Simulation summary

Q: What does GGA-PBEsol give for Al2 Ga3 In1 P6 (Pm) (remark: doubtful: it includes the strain energy of another functional's geometry)?
A: The E_f is -0.41 eV per atom.

Q: What does LDA give for ordered SnSi1.5Ge1.5C (R3m) (remark: doubtful: it includes the strain energy of another functional's geometry)?
A: The E_f is 0.43 eV per atom.

Task: estimate the SevenNet-l3i5 (machine-learned potential) result for 2H-TaS2 (P63/mmc) (remark: doubtful: it includes the strain energy of another functional's geometry).
Answer: E_f -1.03 eV per atom
Experiment gives it a formation enthalpy of -354 kJ/mol (powder, Kubaschewski's thermochemical tables).

Q: What does TPSS give for ordered In0.5Al0.5Sb (P3m1) (remark: doubtful: it includes the strain energy of another functional's geometry)?
A: The E_f is -0.08 eV per atom.

Q: What does revPBE give for disodium disulfide (F-43m) (remark: doubtful: it includes the strain energy of another functional's geometry)?
A: The E_f is -0.09 eV per atom.
When NaS (P-62m) is measured, the formation enthalpy is -48.1 kcal/mol (298 K).

Q: What does SCAN give for Hf2 O8 Ta1 Ti1 (P2) (remark: doubtful: it includes the strain energy of another functional's geometry)?
A: The E_f is -3.49 eV per atom.

Task: estimate the PBE+U result for Cd4 Eu1 Zn1 (P-62m).
Answer: E_f -0.21 eV per atom

Q: What does SevenNet-l3i5 (machine-learned potential) give for CrCoNi2B4 (Pm)?
A: The E_f is -0.33 eV per atom.

Q: What does PBEsol+D3(BJ) give for Al2 As1 Ga1 Sb2 (P3m1) (remark: doubtful: it includes the strain energy of another functional's geometry)?
A: The E_f is -0.09 eV per atom.

Q: What does GGA-PBEsol give for C15 ScAl2?
A: The E_f is -0.49 eV per atom.
As measured, it has a formation enthalpy of -141.6 kJ/mol (reaction calorimetry).

Task: estimate the MACE-MPA-0 (machine-learned potential) result for ordered In0.5GaAl0.5O3 (Cm).
Answer: E_f -2.20 eV per atom

Task: estimate the GGA-PBE result for wurtzite tin monocarbide (P63mc) (started as wurtzite).
Answer: E_f 0.75 eV per atom

Task: estimate the GGA-PBE result for Sc3Tl (Pm-3m).
Answer: E_f -0.18 eV per atom

Q: What does GGA-PBE give for H3 V1 Zr1 (Cmcm)?
A: The E_f is -0.25 eV per atom.

Task: estimate the MACE-MPA-0 (machine-learned potential) result for ZnSc2O4 spinel.
Answer: E_f -3.06 eV per atom

Q: What does r²SCAN give for Co3 Mn3 Pt2 (P4mm) (remark: not the ground state; doubtful: it includes the strain energy of another functional's geometry)?
A: The E_f is -0.27 eV per atom.